Calculated properties

ordered LiTa0.5Nb0.5O3 in R3, #146 (-2.25% (11-20) biaxial strain, out-of-plane dimension fixed) was studied in PBEsol, where its theoretical bandgap equals 3.6 eV.
Within HSE06@PBE, ordered AlP0.25As0.5Sb0.25 in Pm, #6 is found to have a theoretical bandgap of 1.6 eV.
Within HSEsol, a sheet of InScSTe2 is found to have a theoretical bandgap of 0.8 eV.
ordered InP0.25As0.25Sb0.5 in Aem2, #39 was studied in LDA, where its theoretical bandgap equals 0.0 eV.
Within PBEsol+D3, 33R-SiC (+3% uniaxial deformation along [11-20]) is found to have a theoretical bandgap of 1.5 eV. Experimentally, unstrained SiC (33R, R3m) has a band gap of 3.0 eV (4.2 K).
Within LDA, Cu4PtNi2Al in R-3m, #166 (at a pressure of 12 GPa) is found to have a theoretical bandgap of 0.0 eV.
InS in C2/m, #12 was studied in PBE+D3(BJ), where its theoretical bandgap equals 0.8 eV. Experiment gives InS (orthorhombic, Pnnm) a band gap of 1.9 eV.
ordered In0.5Al0.5Sb0.5As1.5 in Imm2, #44 was studied in r2SCAN, where its theoretical bandgap equals 0.0 eV.
Within HSE06@PBE, InBN2 in R3m, #160 is found to have a theoretical bandgap of 1.9 eV.
Within HSE06@PBE, B2NP in Cm, #8 (+1.5% biaxial strain parallel to (001)) is found to have a theoretical bandgap of 1.9 eV.
KCu2NbSe4 in Ama2, #40 was studied in HSE06, where its theoretical bandgap equals 2.3 eV.
In6CrO12 in R-3, #148 was studied in PBE, where its theoretical bandgap equals 0.9 eV.
2H-WSSe (strained +4.5% in shear between [1-100] and [11-20]) was studied in GW (G₀W₀@PBE), where its theoretical bandgap equals 1.2 eV. Measurements on WSSe (P3m1) find an optical gap of 1.89 eV (film, 1 layer, 4 K, reflectance contrast and photoluminescence).
A free-standing 2D crystal of ordered InSe0.5S0.5 was studied in HSE06@PBE, where its theoretical bandgap equals 2.7 eV.
ordered Mn3Sn0.5Ge0.5 in P4/mmm, #123 (+1.5% uniaxial deformation along [100]) was studied in LDA (remark: not the ground state), where its theoretical bandgap equals 0.0 eV.
Within rev-vdW-DF2, ordered Sn0.75Ge0.25O in C2/m, #12 (uniaxial ε_[001] = +3%, ε_⊥ = 0) is found to have a theoretical bandgap of 0.5 eV.